Calculated properties

compound  symmetry  method  result  expt.
ditantalum pentoxide  C2/m  HSE  calculated direct gap E$_{g}$^dir 4.48 eV  Ta2O5 (Amm2): band gap 4.0 eV (powder, diffuse reflectance)
Zr3Zn3N  Fd-3m  r²SCAN  magnetic moment 0.00 μB per atom  -
KSc$_{3}$O$_{4}$  R$\bar{3}$m  r²SCAN  crystal density 4.02 g/cm³; E$_{compound}$ − E$_{competing}$ phases 151 meV atom⁻¹; cohesive energy 6.10 eV atom⁻¹; density of states at the Fermi energy 0.28 per eV per atom  -
Cu2WO4  C2/c  r²SCAN  elastic shear modulus 33 GPa; Young modulus 88 GPa  -